Calculated properties

Within r2SCAN+rVV10, Zr2Ir2SnAl (P-6m2) (remark: doubtful: it includes the strain energy of another functional's geometry) is found to have a formation energy of -0.8 eV/atom.
Nb2CoSi3 (Cmmm) was studied in PET-OMat-S (machine-learned potential), where its formation energy equals -0.3 eV/atom.
Within HSE06 hybrid DFT, CaAgAs (P6_3mc) (remark: doubtful: it includes the strain energy of another functional's geometry) is found to have a formation energy of -0.8 eV/atom.
Cs2SnO2 (P-1) was studied in SCAN+rVV10 (remark: doubtful: it includes the strain energy of another functional's geometry), where its formation energy equals -1.6 eV/atom.
Ir2BiAsS2 (P2_1) was studied in PET-OMat-S (machine-learned potential), where its formation energy equals -0.3 eV/atom.
Cs2CdTiO4 (I-4) was studied in r2SCAN meta-GGA, where its formation energy equals -2.3 eV/atom.
Cd5HgS3Te3 (Cm) was studied in r2SCAN meta-GGA, where its formation energy equals -0.6 eV/atom.
PbHgZn2Se4 (P3m1) was studied in HSE06 hybrid DFT, where its formation energy equals -0.6 eV/atom.
Within TM, La3RhSe2 (I4/mmm) is found to have a formation energy of -1.5 eV/atom.
Hf3NbCN3 (Amm2) was studied in PET-OMat-S (machine-learned potential), where its formation energy equals -1.5 eV/atom.
Within r2SCAN meta-GGA, CdGa4Bi4Se (R3m) is found to have a formation energy of -0.2 eV/atom.
Within DFT (PBEsol), La5Ag4Cd (P4/mmm) is found to have a formation energy of -0.2 eV/atom.
Within r2SCAN meta-GGA, FeCuO3 (R-3) (remark: doubtful: it includes the strain energy of another functional's geometry) is found to have a formation energy of -1.0 eV/atom.
Within optB88-vdW, V3C (Pmmn) (remark: doubtful: it includes the strain energy of another functional's geometry) is found to have a formation energy of -0.3 eV/atom.
Mg2Ir4InGe3 (P-4m2) was studied in PET-OMat-S (machine-learned potential), where its formation energy equals -0.3 eV/atom.
CH7B3O (P-1) was studied in HSE06+D3(BJ) (remark: doubtful: it includes the strain energy of another functional's geometry), where its formation energy equals -0.1 eV/atom.
Within DFT (PBEsol), ordered YP0.8Sb0.2 (R-3m) is found to have a formation energy of -1.6 eV/atom.
Within HSE06 hybrid DFT, Cs3TaO4 (Imm2) is found to have a formation energy of -2.3 eV/atom.
As measured, YCu (Pm-3m) has a formation enthalpy of -39 kJ/mol. Within AM05, YCu (Cmcm) (remark: doubtful: it includes the strain energy of another functional's geometry) is found to have a formation energy of -0.2 eV/atom.
Within vdW-DF, Zr4N4BrClI2 (Ama2) (remark: doubtful: it includes the strain energy of another functional's geometry) is found to have a formation energy of -2.0 eV/atom.
Within PET-MAD-S 1.6 (machine-learned potential), CuIrI6 (C2/m) (remark: doubtful: it includes the strain energy of another functional's geometry) is found to have a formation energy of -0.3 eV/atom.
Within DFT (PBEsol), Hf4NiP (P4/mcc) is found to have a formation energy of -0.7 eV/atom.
Ir3AgCu4 (Pmm2) was studied in DFT (PBEsol), where its formation energy equals 0.2 eV/atom.
RuAgF6 (P-31c) was studied in HSE06 hybrid DFT, where its formation energy equals -1.8 eV/atom.
Ni2ZnSn4 (R-3m) was studied in LAK (remark: doubtful: it includes the strain energy of another functional's geometry), where its formation energy equals 0.0 eV/atom.
VNbO5 (P4/nmm) was studied in TPSS (remark: doubtful: it includes the strain energy of another functional's geometry), where its formation energy equals -2.2 eV/atom.
MgMo5Se8 (F-43m) was studied in HSE06 hybrid DFT, where its formation energy equals -0.4 eV/atom.
Ca6TaSO7 (F-43m) was studied in HSE06 hybrid DFT (remark: doubtful: it includes the strain energy of another functional's geometry), where its formation energy equals -2.7 eV/atom.
In experiments on YSn2 (Cmcm), the formation enthalpy is -0.6721 eV/atom (direct isoperibol calorimetry). YSn2 (P6/mmm) was studied in DFT (PBEsol), where its formation energy equals -0.4 eV/atom.
Within DFT (PBEsol), Cu3BiS4 (P-43m) is found to have a formation energy of -0.2 eV/atom.
Ba6AlSbP (P-6) was studied in HSE06 hybrid DFT (remark: doubtful: it includes the strain energy of another functional's geometry), where its formation energy equals -0.7 eV/atom.
Ga7P5Sb2 (R3m) was studied in OFR2, where its formation energy equals -0.3 eV/atom.